[r2SCAN] LaNiGeSi2 [I4mm]: average volume per atom = 17.6 Å³/atom
[r2SCAN] lanthanum copper rhodium oxide (La2CuRhO6) [#11]: average volume per atom = 12.2 Å³/atom
[r2SCAN] Sr-Ga-Al compound SrGa4Al2 [#71]: average volume per atom = 20.8 Å³/atom
[r²SCAN+rVV10] CH8N3O3P [#4]: average volume per atom = 8.9 Å³/atom [measured: volume = 9.54 Å³/atom (293 K, diffraction)]